{"compound": "cadmium magnesium sulfide (CdMg3S4)", "space_group": "Pmm2", "method": "HSE06", "volume [Å3/atom]": 23.3}
{"compound": "cubic spinel cobalt ferrite", "method": "r²SCAN", "E_form [eV atom⁻¹]": -1.48, "measured": "formation enthalpy -1087.4 kJ/mol (298 K)"}
{"compound": "C6H6N4O2", "space_group": "P-1", "system": "+2% equibiaxial strain in (100)", "method": "r2SCAN+D3(BJ)", "a-axis lattice constant [angstrom]": 4.932, "unit-cell edge length b [angstrom]": 7.166, "c-axis length [angstrom]": 10.12, "crystallographic density Dx [g/cm³]": 1.662, "average nearest-neighbour interatomic distance [angstrom]": 1.151, "shortest N–X distance (X in the first shell) [angstrom]": 1.012, "measured": "C6H6N4O2 (P-1): a = 5.025, b = 7.098, c = 10.12 Å (single crystal, 153 K, single-crystal diffraction, on the paper's own axes)"}
{"compound": "calcium magnesium telluride (Ca4MgTe5)", "space_group": "R-3m", "system": "under 1.5 GPa pressure", "method": "HSE06", "volume [Å3/atom]": 30.1}